Computed values

PBEsol gives BaMn₂Sb₂ (I4/mmm) (uniaxial strain ε = +1% along [100]) (remark: not the ground state) a volume of 24.8 Å³/atom. SCAN+rVV10 gives MoRh2Al (P4/mmm) a volume of 13.6 Å³/atom. MACE-MPA-0 (machine-learned potential) gives Na₂YBiSe₄ (P2/m) a volume of 26.9 Å³/atom. r2SCAN predicts that LiMgHgAs (F-43m) has a volume of 19.1 Å³/atom. OFR2 gives MgTaNi₂ (P4/mmm) a volume of 14.6 Å³/atom. SevenNet-l3i5 (machine-learned potential) gives YNiSiN (P4/nmm) a volume of 14.2 Å³/atom. r2SCAN predicts that Na3MnH6 (R-3) (-3.6% biaxial strain in the (11-20) plane) has a volume of 10.1 Å³/atom. HSE06+D3 predicts that ordered In₀.₅Ga₀.₅Se (P3m1) (external pressure of 2 GPa) has a volume of 25.5 Å³/atom. In the lab, unstrained InSb (F-43m) shows a volume of 33.85 Å³/atom (diffraction). HSE06 predicts that wurtzite indium(III) antimonide ((0001)-plane biaxial strain: -1.5%) has a volume of 34.2 Å³/atom. rVV10 gives MoPtS₂Te₂ (P3m1) a volume of 24.0 Å³/atom. r2SCAN predicts that Pt3AuInSn (P3m1) has a volume of 17.4 Å³/atom. LDA gives BaPO3 (Fm-3m) a volume of 11.5 Å³/atom. PBEsol gives AgAu₃Al (Cm) a volume of 16.5 Å³/atom. optPBE-vdW gives BaZn₂GeSn (I4mm) a volume of 24.9 Å³/atom. MACE-MPA-0 (machine-learned potential) gives Na2Li2SrP2 (R-3m) a volume of 21.1 Å³/atom. r²SCAN+D3(BJ)+SOC predicts that Cd₂HgMgTe₄ (Pmm2) has a volume of 34.2 Å³/atom. rVV10 predicts that Sn₂MoSiO₆ (R3) has a volume of 15.2 Å³/atom. BEEF-vdW predicts that Lu₂Zr₂Ag (I4/mmm) has a volume of 24.2 Å³/atom. PBEsol gives Zn3In3As2PTe3 (Cm) a volume of 27.6 Å³/atom. HSE06 gives Sr₂CaIn₂As₄ (C2/m) a volume of 29.6 Å³/atom. Measurements on FeSn2 (I4/mcm) find a volume of 18.92 Å³/atom (295 K, diffraction). r2SCAN gives FeSn₂ (iron distannide) (P4/mmm) a volume of 20.7 Å³/atom. PBEsol gives Ta₅W (P-3m1) (external pressure of 8 GPa) a volume of 16.7 Å³/atom. PET-OMAD-S (machine-learned potential) gives Cd₂HgTe₃ (Imm2) a volume of 34.4 Å³/atom. HSE06 gives Y2ScGaN4 (Pmmm) a volume of 12.7 Å³/atom. PBEsol gives Ag₂InAlSeS₃ (P1) a volume of 23.0 Å³/atom. r2SCAN predicts that ZrNbRu2 (Fm-3m) has a volume of 16.5 Å³/atom. Measurements on unstrained TeO3 (R-3c) find a volume of 11.27 Å³/atom (diffraction). MACE-MPA-0 (machine-learned potential) predicts that beta-tellurium trioxide (uniaxial strain ε = +1% along [0001]) has a volume of 12.2 Å³/atom. PBEsol predicts that Cu2ZnCl4 (I-42m) has a volume of 21.0 Å³/atom. HISS+SOC predicts that Pb₃Hg₂Se₃Te₂ (Cm) (remark: doubtful: it relaxed to a cell whose proportions differ from the given one's by over 8%) has a volume of 31.2 Å³/atom. r2SCAN predicts that Cs₂SrZnBr₆ (Fm-3m) has a volume of 35.3 Å³/atom. r2SCAN gives Zr2CN (P63/mmc) a volume of 12.9 Å³/atom. MACE-MPA-0 (machine-learned potential) gives NbOs₃ (Pm-3m) a volume of 15.4 Å³/atom.